Simulation summary

## β-MgMoO4 (C2/m), +3% uniaxial strain along [100]
HSE06 results
volume: 13.6 Å³ per atom
experiment: unstrained MgMoO4 (C2/m): volume 13.23 Å³/atom (293 K, diffraction)

## TiPtSi2 (Pmmm, orthorhombic)
AM05 results
volume: 13.8 Å³ per atom